Calculated properties

Within DFT-r2SCAN, A15 V3Ir (remark: without LO-TO splitting) is found to have a highest zone-center phonon frequency of 345 cm-1.

trigonal CsMgSbBr6 in #149 (at 3 GPa) was studied in r²SCAN+D3(BJ) (remark: without LO-TO splitting), where its highest zone-center phonon frequency equals 273 cm-1.

Within DFT-PBEsol, Ca2AlBiO6 in R3 (remark: without LO-TO splitting) is found to have a highest zone-center phonon frequency of 602 cm-1.

trigonal Co2Al3 in #164 was studied in DFT-r2SCAN (remark: without LO-TO splitting), where its highest zone-center phonon frequency equals 395 cm-1.

Within DFT-PBEsol, monoclinic Pb2Zn2S3Te in #6 (on the lattice of Pb2Cd2S3Te) (remark: without LO-TO splitting) is found to have a highest zone-center phonon frequency of 279 cm-1.

monoclinic AuPS2 in #6 (+2% biaxial strain in the (100) plane, other dimensions held) was studied in HSE06+D3 (remark: without LO-TO splitting), where its highest zone-center phonon frequency equals 600 cm-1.

Within DFT-PBEsol, Zn5In2S8 in I-4m2 (remark: without LO-TO splitting) is found to have a highest zone-center phonon frequency of 337 cm-1.

Within DFT-PBEsol, CsLiPtF6 in P312 (remark: without LO-TO splitting) is found to have a highest zone-center phonon frequency of 579 cm-1.

Cd2Hg2SeS3 in C2 was studied in DFT-HSE06 (remark: without LO-TO splitting), where its highest zone-center phonon frequency equals 277 cm-1.

orthorhombic In2SnO5 in #63 was studied in DFT-PBEsol (remark: without LO-TO splitting), where its highest zone-center phonon frequency equals 733 cm-1.

Within DFT-r2SCAN, AlNbO4 in P2/c (remark: without LO-TO splitting) is found to have a highest zone-center phonon frequency of 849 cm-1.

orthorhombic CsCuSe in #63 (+2.4% uniaxial strain along [100]) was studied in DFT-PBEsol (remark: without LO-TO splitting), where its highest zone-center phonon frequency equals 340 cm-1.

orthorhombic Nb5Cr in #65 was studied in DFT-r2SCAN (remark: without LO-TO splitting), where its highest zone-center phonon frequency equals 243 cm-1.

trigonal In2GaSb3 in #156 was studied in DFT-r2SCAN (remark: without LO-TO splitting), where its highest zone-center phonon frequency equals 205 cm-1.

trigonal InAl2AsBi2 in #156 was studied in PET-MAD-S 1.6 (machine-learned potential) (remark: without LO-TO splitting), where its highest zone-center phonon frequency equals 312 cm-1.

Within DFT-HSE06, tetragonal Y3Co2Ga in #123 (on the lattice of Sc3Co2Ga) (remark: without LO-TO splitting) is found to have a highest zone-center phonon frequency of 231 cm-1.

AuSbF6 in R-3 was studied in DFT-HSE06 (remark: without LO-TO splitting), where its highest zone-center phonon frequency equals 628 cm-1.

Within vdW-DF2, rhombohedral SnZnSe2 in #160 (at 1 GPa) (remark: without LO-TO splitting) is found to have a highest zone-center phonon frequency of 213 cm-1.

orthorhombic TaMo5 in #65 was studied in PET-OMat-S (machine-learned potential) (remark: without LO-TO splitting), where its highest zone-center phonon frequency equals 257 cm-1.

ZnSiN2 in R-3m was studied in PET-OMat-S (machine-learned potential) (remark: without LO-TO splitting), where its highest zone-center phonon frequency equals 709 cm-1.

CaY2SnO6 in R3 (+4.5% biaxial strain in the (10-10) plane, other dimensions held) was studied in DFT-HSE06 (remark: without LO-TO splitting), where its highest zone-center phonon frequency equals 551 cm-1.

Au2Cu2SnSb in I4mm (+2% biaxial strain in the (001) plane, other dimensions held) was studied in DFT-r2SCAN (remark: without LO-TO splitting), where its highest zone-center phonon frequency equals 164 cm-1.

tetragonal Ba2NaAuO4 in #123 was studied in DFT-HSE06 (remark: without LO-TO splitting), where its highest zone-center phonon frequency equals 623 cm-1.

LiZnAs in P4/nmm was studied in PET-MAD-S 1.6 (machine-learned potential) (remark: without LO-TO splitting), where its highest zone-center phonon frequency equals 335 cm-1.

Within DFT-PBEsol, TiNi2Cu in I-4m2 (remark: without LO-TO splitting) is found to have a highest zone-center phonon frequency of 280 cm-1.

Within DFT-HSE06, W2CuPt in P4/mmm (remark: without LO-TO splitting) is found to have a highest zone-center phonon frequency of 207 cm-1.

tetragonal HfO2 (+2.4% biaxial strain in the (100) plane) was studied in DFT-PBEsol (remark: without LO-TO splitting), where its highest zone-center phonon frequency equals 661 cm-1. As measured, unstrained HfO2 (P21/c) has a highest zone-centre phonon of 773 cm⁻¹ (Raman scattering).

Within DFT-PBEsol, trigonal Y2CN2O2 in #164 (remark: without LO-TO splitting) is found to have a highest zone-center phonon frequency of 2145 cm-1.

hexagonal Hf5ZrO6 in #174 (+4.5% shear strain between [1-100] and [0001]) was studied in SevenNet-0 (machine-learned potential) (remark: without LO-TO splitting), where its highest zone-center phonon frequency equals 595 cm-1.

hexagonal NiCo2Sn2 in #187 was studied in DFT-r2SCAN (remark: not the ground state; without LO-TO splitting), where its highest zone-center phonon frequency equals 273 cm-1.

Within DFT-r2SCAN, tetragonal RuPd2NiGe2 in #115 (remark: without LO-TO splitting) is found to have a highest zone-center phonon frequency of 281 cm-1.

HfPtSSe3 in P3m1 was studied in DFT (LDA) (remark: without LO-TO splitting), where its highest zone-center phonon frequency equals 301 cm-1.